First-principles data

Task: estimate the DFT-HSE06 result for triclinic GaHg₂CuTeSe₂S [P1, No. 1].
Answer: calculated bandgap energy 0.60 eV

Task: estimate the GW (G0W0@PBE) result for cubic Na₂KSb [Fm3̄m, No. 225].
Answer: calculated bandgap energy 1.53 eV
In experiments on it, the band gap is 1.0 eV (cubic, p-type photocathode).

Q: What does DFT-HSE06 give for tetragonal AlCuMg₄ [I422, No. 97]?
A: The calculated bandgap energy is 0.00 eV.

Task: estimate the DFT-HSE06 result for cubic PdLi₂Sb [F4̄3m, No. 216].
Answer: calculated bandgap energy 0.00 eV

Q: What does DFT-HSE06 give for orthorhombic ordered In₀.₂₅Ga₀.₇₅P [Amm2, No. 38]?
A: The calculated bandgap energy is 1.71 eV.

Task: estimate the DFT-HSE06 result for monoclinic TlMoOCl₄ [C2, No. 5] ((100) in-plane biaxial strain of -1.5%).
Answer: calculated bandgap energy 1.61 eV

Task: estimate the DFT-HSE06 result for hexagonal InNi₂Ag [P6₃/mmc, No. 194].
Answer: calculated bandgap energy 0.00 eV

Q: What does HISS+SOC give for cubic GaBa₂SbO₆ [Fm3̄m, No. 225]?
A: The calculated bandgap energy is 3.56 eV.

Q: What does DFT-HSE06 give for orthorhombic Mn₂LaGe₂ [Fmmm, No. 69]?
A: The calculated bandgap energy is 0.00 eV.

Q: What does vdW-DF3-opt2 give for orthorhombic ScNbO₄ (scandium orthoniobate) [Cmc2₁, No. 36] ((001) in-plane biaxial strain of +0.8%)?
A: The calculated bandgap energy is 3.03 eV.
In the lab, unstrained ScNbO4 (monoclinic wolframite-type, P2/c) shows a band gap of 4.8 eV (powder, UV-vis diffuse reflectance).

Q: What does DFT (LDA) give for dehydroxylated pyrophyllite (Al₂Si₄O₁₁) (under uniaxial strain of -0.75% in the [010] direction)?
A: The calculated bandgap energy is 4.24 eV.

Q: What does DFT-HSE06 give for B20 nickel monosilicide (under uniaxial strain of -2.4% in the [001] direction)?
A: The calculated bandgap energy is 0.00 eV.
Experimentally, unstrained NiSi (Pnma) has a band gap of 0 eV (metallic, no gap).

Task: estimate the HSE06+D3(BJ) result for triclinic As₄S₇ [P1̄, No. 2].
Answer: calculated bandgap energy 0.79 eV

Task: estimate the DFT-HSE06 result for trigonal MgCa₅Te₆ [P31m, No. 157].
Answer: calculated bandgap energy 2.83 eV

Q: What does DD-r2SCANH give for InAsO4 [I-4]?
A: The calculated bandgap energy is 6.98 eV.

Task: estimate the LC-ωPBE result for orthorhombic SiC (carborundum) [Imm2, No. 44] ((100) in-plane biaxial strain of +1.6%).
Answer: calculated bandgap energy 6.30 eV
As measured, unstrained SiC (phase not stated) has a band gap of 2.3 eV (298 K, one of two polymorphs).

Q: What does DFT-HSE06 give for cubic SnIrHfLi [F4̄3m, No. 216]?
A: The calculated bandgap energy is 2.34 eV.

Q: What does DFT-HSE06 give for monoclinic ordered In₀.₆Ga₀.₄P₀.₈Sb₀.₂ [Cm, No. 8] (shear strain of +0.75% between the [100] and [010] directions)?
A: The calculated bandgap energy is 1.18 eV.

Task: estimate the DFT-HSE06 result for tetragonal AgZn₂BaSi [I4mm, No. 107] (keeping the BaMg₂AgSi lattice).
Answer: calculated bandgap energy 0.00 eV

Task: estimate the DFT-HSE06 result for rock-salt burnt lime [Fm3̄m, No. 225].
Answer: calculated bandgap energy 5.33 eV
Experimentally, CaO (Fm-3m) has a band gap of 7.0 eV.

Q: What does r2SCAN+rVV10 give for trigonal Cd₂MgS₃ [P3m1, No. 156]?
A: The calculated bandgap energy is 1.91 eV.

Task: estimate the DFT-HSE06 result for tetragonal ZnAuTi₄ [P4/mmm, No. 123].
Answer: calculated bandgap energy 0.00 eV

Task: estimate the DFT-HSE06 result for tetragonal Co₂RhNb [P4/mmm, No. 123].
Answer: calculated bandgap energy 0.00 eV

Q: What does vdW-DF-cx give for HfSi2GeO8 [Cmm2]?
A: The calculated bandgap energy is 2.79 eV.